Simulation summary

[AM05] rhombohedral Li6CSe (#166): formation enthalpy = -0.2 eV per atom
[Stillinger-Weber (force field)] orthorhombic HgCdSeTe (#25): lowest Γ-point phonon frequency excluding acoustic modes (imaginary reported as negative) = 71.47 1/cm
[PBEsol] tetragonal VTaO5 (#107), at 5 GPa: mean atomic volume = 16 A^3/atom; vs measured: VTaO5 (Pnma) at ambient pressure: volume = 16.19 Å³/atom (diffraction)
[SevenNet-0 (machine-learned potential)] rhombohedral LaCuC2O6 (#148): mean atomic volume = 12 A^3/atom
[PBEsol] cubic CuMg3O4 (#221), +0.5% biaxial strain in the (001) plane: electronic density of states near the Fermi level (within about 0.2 eV) = 0.172 states/eV per atom, elastic strain energy = 0.340 meV per atom, mean biaxial stress (tension positive) = 1.563 GPa
[HSE06] monoclinic Sc2Bi2Se3Te3 (#8): theoretical electronic band gap = 0.8 eV
[PBE] monoclinic NiZnO2 (#12) (remark: not the ground state): largest atomic spin magnetic moment = 1.554 Bohr magnetons
[SevenNet-0 (machine-learned potential)] Cu3Au-type Ni3Pt (remark: without LO-TO splitting): highest phonon wavenumber at q = 0 (without LO–TO splitting) = 231 1/cm
[HSE06] orthorhombic iron selenide (#67), at 4 GPa: largest atomic spin magnetic moment = 2.999 Bohr magnetons
[PBEsol] Ti2SiGe (Pmmm), +1.5% biaxial strain in the (001) plane: mean atomic volume = 15 A^3/atom
[GLLB-SC] rhombohedral NbNa2NO6 (#155), at 10 GPa: theoretical smallest valence-to-conduction band gap at the same k-point = 3.753 eV
[PBE] antifluorite lithium telluride, at 1 GPa: hole effective mass mh* harmonically averaged over directions = 0.457 m0